First-principles data

Formula	Space group	Case	Method	V/N [Å3/atom]	experimental value
ordered Si$_{0.5}$Ge$_{0.125}$Sn$_{0.375}$	R3m, rhombohedral	-	HSE06	25.5	-
BaHfP$_2$O$_8$	P-3m1, trigonal	-	r2SCAN+D3(BJ)-ATM	14.9	-
MgCd3SSe3	R3m	+1% biaxial strain in the (0001) plane	HSE06	27.8	-
Cu$_2$GeTe$_3$	Imm2, orthorhombic	(010) plane strained biaxially by +2%	PBEsol	26.8	-
C2H6Zn	P21/c	at 1.5 GPa	PET-OMat-S+D3(BJ) (machine-learned potential)	8.6	-
Al5As2Sb3	I-4m2	+2% biaxial strain in the (001) plane	MS0	27.6	-
CdSnN$_2$	I-42d, tetragonal	-	r2SCAN-L	15.8	-
C	Fd-3m, cubic	[111] axis strained uniaxially by +2.4%	GFN1-xTB (tight binding)	5.7	unstrained C (Fd-3m): volume 5.67 Å³/atom (323 K, diffraction)
full-Heusler MnCo$_2$Ge	-	external pressure of 5 GPa	r2SCAN	11.2	-
GaAl$_5$As$_6$	P-4m2, tetragonal	-	PET-OMAD-S+D3(BJ) (machine-learned potential)	22.2	-
Mg$_2$InRu$_3$Ir$_3$Sn$_3$	Imm2, orthorhombic	-	r2SCAN+SOC	15.9	-
LaAg$_2$Al$_2$	I4/mmm, tetragonal	[110] axis strained uniaxially by +2%	HSE06	21.8	-
Lu$_2$PdAg	P4/mmm, tetragonal	-	r2SCAN	21.1	-
ordered InP$_{0.2}$Sb$_{0.8}$	R3m, rhombohedral	-	HISS	32.4	-
Y3AlSb4	R3m	-	SevenNet-0 (machine-learned potential)	38.2	-
Mg$_2$La$_2$Cu$_2$Si$_3$Ge	C2, monoclinic	-	PET-MAD-S 1.6 (machine-learned potential)	19.3	-
Ba$_2$Zn$_2$SiGa	P-6m2, hexagonal	-	r2SCAN	27.8	-
Cu2SiTe3	Imm2	-	PBEsol	25.4	-
InGaZnO$_4$	R3m, rhombohedral	(0001) plane strained biaxially by -1%	PBEsol	11.5	-
3R-WS2	R3m	at 0.5 GPa	r2SCAN+D3(BJ)	17.8	WS2 (R3m) at ambient pressure: volume 17.74 Å³/atom (diffraction)
Fr$_2$WOCl$_5$	I4mm, tetragonal	external pressure of 8 GPa	r2SCAN	23.7	-
Cs2LiAuF6	I4/mmm	-	PBEsol	17.4	-
Y2TeSeH2	P-6m2	-	LDA	16.8	-
ordered Ge$_{0.25}$Si$_{0.75}$	Pmmn, orthorhombic	(001) plane strained biaxially by +3%	Tersoff (force field)	21.3	-
ordered In$_{0.4}$Al$_{0.6}$As	I-4m2, tetragonal	-	HSE06	25.0	-
Cu$_2$Sb	Fm-3m, cubic	-	PBEsol	17.8	Cu2Sb (P4/nmm): volume 16.28 Å³/atom (diffraction)
Al$_4$NP$_2$As	Pmm2, orthorhombic	[001] axis strained uniaxially by +1%	LDA	17.5	-
VPtGa	F-43m, cubic	-	PBEsol	16.4	-
CdHg$_2$Zn$_2$S$_5$	I-4m2, tetragonal	-	HSE06	23.3	-
Mg$_3$N$_2$	P6$_3$/mmc, hexagonal	-	r2SCAN	12.5	-
monoclinic CaGe$_2$O$_5$	-	(001) plane strained biaxially by +2%	SevenNet-0 (machine-learned potential)	12.2	unstrained CaGe2O5 (P1): volume 11.28 Å³/atom (diffraction)
bcc V	-	-	PBEsol	12.9	volume 13.72 Å³/atom (diffraction)